Computed values

## Cu3Au-type Pt3Mn, Pb substitutional on Mn, 1 in 8
GGA-PBEsol results
spin polarisation near the Fermi level: 30.99 %
net spin moment of the cell: 29.37 μB
largest spin moment on one atom: 3.818 μB

## Cs2NiH4 in I4/mmm, (100) surface, 15.2 Å film
GGA-PBEsol results
surface energy: 0.2 J/m2

## CuAl2Se4 in I-42m
PET-OMat-S (machine-learned potential) results
volume: 24 Å³/atom

## Pt2TaZr3Ge4 in Cm
HSE06 hybrid DFT results
remark: doubtful: the cell and its end members may not have kept one structure
energy of mixing from Zr2PtGe2 and Ta2PtGe2 in the C2/m structure: 22.88 meV/atom

## Cu3InO2(010) surface in Cmce, 11.0 Å film
r²SCAN+rVV10 results
surface energy: 0.3 J/m2

## Cd2Zn3SSe4 in C2
r2SCAN meta-GGA results
formation energy: -0.8 eV/atom

## Cd3Pb4S5Te2 in P1, neutral antisite Te on the Pb sublattice (site 2 of 4), 28-atom cell
DFT-LDA results
calculated widest gap near the Fermi level: 0.417 eV
calculated gap between filled and empty levels: 0.417 eV

## NiBa3O4 in R-3c, F substitutional on O (next to 6 Ba), 1 in 16
r²SCAN+rVV10 results
remark: doubtful: it includes the strain energy of another functional's geometry
substitution energy: -1.6 eV

## AlLu3O6 in R-3, neutral Al vacancy defect (site 2 of 2), 40-atom cell, from the pure elements
r2SCAN meta-GGA results
formation energy: 13.1 eV

## In3Al2P5 in C2, Ga substituting for In (site 1 of 2), 11.1% Ga
r2SCAN meta-GGA results
calculated widest gap near the Fermi level: 1.999 eV
calculated gap between filled and empty levels: 1.999 eV
observed: In3Al2P5 (alloy, P63mc): band gap 2.23 eV (nanostructure, 300 K, photoluminescence)

## MoWTa, (100)-oriented slab, about 13 Å thick, with Ti for the outermost Mo
GGA-PBEsol results
density of states within about 0.2 eV of the Fermi level: 0.930 states/eV per atom

## MgCd2Hg2Te5 in R3m, (11-20) surface, 4.6 Å film
DFT-LDA results
calculated smallest direct gap: 2.005 eV

## ordered Mg0.5Hg0.25Zn0.25Se0.75S0.25 in Cm
PET-OMat-S (machine-learned potential) results
shear modulus (Hill average): 18.38 GPa
Young's modulus (Hill average): 48.97 GPa
highest zone-centre vibration of the computed cell: 317.0 cm⁻¹
energy of mixing from Mg2HgZnSe4 and Mg2HgZnS4 in the I-42m structure: 3.413 meV/atom
Poisson's ratio (Hill average): 0.332
longitudinal speed of sound in a polycrystal: 3.960 km/s

## ordered Mg0.4Cd0.2Zn0.4S(100) surface in I-4m2, 3.9 Å film
HSEsol results
ionization potential: 6.8 eV

## AgHS(110) surface in Ama2, 8.6 Å film
HSE06 hybrid DFT results
surface energy: 0.1 J/m2

## Al8Pd4FeMn in P2/m
r2SCAN meta-GGA results
density of states within about 0.4 eV of the Fermi level: 0.352 states/eV per atom
spin polarisation near the Fermi level: -16.27 %
largest spin moment on one atom: 3.431 μB
energy of mixing from MnPd2Al4 and FePd2Al4 in the R-3m structure: -8.783 meV/atom

## ZnNi4Y2As3 in P-4m2, neutral Y vacancy defect, 30-atom cell
HSE06 hybrid DFT results
density of states within about 0.4 eV of the Fermi level: 0.393 states/eV per atom

## Co4CuSe8 in F-43m, (001) surface, 14.6 Å film
r2SCAN meta-GGA results
work function: 5.5 eV

## Zr2TiGa2 in P4/mbm, (100) surface, 7.0 Å film
BEEF-vdW results
remark: doubtful: it includes the strain energy of another functional's geometry
surface energy: 2.0 J/m2

## Al3Pt4Sr2Si in C222, Ni substitutional on Al (4-fold site), 1 in 9
PET-OMat-S (machine-learned potential) results
substitution energy: 1.1 eV

## Al2O3 in P21/c, P substitutional on O (site 1 of 3), 4.17% P
r2SCAN meta-GGA results
lattice constant a: 3.162 Å
lattice constant b: 12.44 Å
lattice constant c: 5.250 Å
mean distance from the doped site to its 3 nearest neighbours: 2.385 Å
change in volume per atom: 4.125 %

## CuY3O(100) surface in Cmcm, 5.3 Å film
r2SCAN meta-GGA results
mean distance to the nearest neighbour: 2.461 Å
distance between the film's outermost nuclei: 3.694 Å
shortest distance between two atoms: 2.266 Å

## CuPtMg4(100) surface in I422, 9.6 Å film
GGA-PBEsol results
density of states within about 0.2 eV of the Fermi level: 0.423 states/eV per atom

## K2FeO6I in Fm-3m, neutral I vacancy, 40-atom cell
GGA-PBEsol results
remark: not the ground state; doubtful: the moment doesn't fit the electron count, so bands are partly filled on this k-mesh
calculated gap between filled and empty levels: 0.000 eV